Computed values

crystal  symmetry  system  theory  remark  result  lab value
orthorhombic MgGeN2  -  under biaxial strain of -1.5% in the (001) plane  TPSS  -  theoretical band gap 2.7 eV  MgGeN2 (Pna21): band gap = 4.28 eV (film, optical transmittance)
CuNi3Al4  P4/mmm, no. 123  same cell size and shape as PtNi3Al4  AM05  -  density of states within about 0.2 eV of the Fermi level 0.327 states/eV per atom  -
WTaAg2  Imm2, no. 44  at a pressure of 6 GPa  PBE  -  density of states within about 0.2 eV of the Fermi level 0.932 states/eV per atom; mean Fermi velocity 2.828 10⁵ m/s  -
GaAlSb2  P3m1  -  LDA  -  theoretical smallest direct gap 0.233 eV  -
PtNiGa2  P4/mmm, no. 123  -  PBEsol  -  volume 13 Å³/atom  -
NaCd4P3  R-3m  -  PBE0  -  theoretical band gap 1.3 eV  NaCd4P3 (R-3m): band gap = 1.0 eV (nanostructure, diffuse reflectance)
CuGaSeTe  I212121, no. 24  ε_biax = +3% in the (001) plane, all other strains zero  PET-MAD-S 1.6 (machine-learned potential)  without LO-TO splitting  highest zone-center phonon frequency 204 cm-1  -
Mg2CuCd  Fm-3m  -  PBEsol  -  bulk modulus 64 GPa  -
BiSb5Se2Te7  -  nanosheet  PBEsol  doubtful  ionization energy 5.1 eV  -
SnSi5C6  Cm, no. 8  -  GFN1-xTB (tight binding)  -  hole mass (harmonic mean over directions) 1.301 m_e; shear modulus (Hill average) 119.3 GPa; Young's modulus (Hill average) 297.2 GPa; Poisson's ratio (Hill average) 0.246; Vickers hardness (empirical estimate) 18.01 GPa  -
ordered Sn0.25Si0.75O2  P3, no. 143  -  PBEsol  -  formation energy -2.5 eV/atom  -
ordered PtS0.5Se1.5  P21/m, no. 11  -  PBE+D3(BJ)  -  density of states within about 0.4 eV of the Fermi level 0.220 states/eV per atom  -